Simulation summary

Formula & Symmetry & System & Theory & Remark & Result & measured \\
\hline
monoclinic SrCaPd$_2$Al$_4$Si$_2$ & #5 & +2.4% equibiaxial strain in (100), other strain components zero & PET-OMat-S (machine-learned potential) & - & ΔE vs. the undeformed cell 12.32 meV/atom; mean in-plane stress (negative in compression) 4.035 GPa & - \\
triclinic nitrogen & #2 & - & HSE06+D3(BJ) & - & theoretical direct gap E$_g$,dir 9.217 eV; orientationally averaged effective hole mass (harmonic average) 4.895 m0 & N2 (Pa-3): optical gap 8.5 eV (film, 6 K, VUV absorption) \\
cubic nickel trifluoride & #221 & cell parameters taken from TiF$_3$ & PBEsol & - & ⟨d$_{NN}$⟩ 1.952 Å; average distance from the Ni site to its 6 nearest neighbors 1.952 Å & - \\
LuFeGa5 & P4/mmm & - & OFR2 & - & density of electronic states g(E) within roughly 0.2 eV on either side of the Fermi level 0.428 states/eV per atom & - \\
ScAl2N3 & Amm2 & - & HLE16 & - & theoretical E$_g$ 2.49 eV & - \\
tetragonal Cu$_2$MoSe$_4$ & #121 & applied [100]–[001] shear of +1.2% & r²SCAN+rVV10 & - & strong-absorption edge at α = 10 × 10⁴ cm⁻¹ 1.630 eV; reflectivity R(λ = 589 nm) 34.41 %; index of refraction at 589 nm 3.326; imaginary refractive index (589 nm) 1.253; index of refraction at 193 nm 1.613; imaginary refractive index (193 nm) 0.990 & - \\
Mn5Co6Al & Cmmm & - & r²SCAN & doubtful: it includes the strain energy of another functional's geometry & E$_f$ -0.22 eV per atom & - \\
YP & Pm-3m & - & r²SCAN & doubtful & mean Fermi velocity ⟨v$_F$⟩ 4.418 10⁵ m/s & - \\
orthorhombic Co$_2$PdSiO$_4$ & #42 & - & mBEEF & - & E$_f$ -1.49 eV per atom & - \\
tetragonal Pt$_3$PdFe$_4$ & #99 & - & PBEsol & without LO-TO splitting & highest Γ-point phonon frequency 284 cm⁻¹ & - \\
trigonal Hf$_3$ZrSe$_3$Te$_5$ & #156 & at 1 gigapascals & rev-vdW-DF2 & - & average volume per atom 27.2 Å^3/atom & - \\
rhombohedral GaSb$_2$Se & #160 & applied [0001]–[11$\bar{2}$0] shear of +5.4% & vdW-DF-cx & - & density of electronic states g(E) within roughly 0.2 eV on either side of the Fermi level 0.398 states/eV per atom; mean Fermi velocity ⟨v$_F$⟩ 6.798 10⁵ m/s; ΔE vs. the undeformed cell 1.312 meV/atom; τ 0.540 GPa & - \\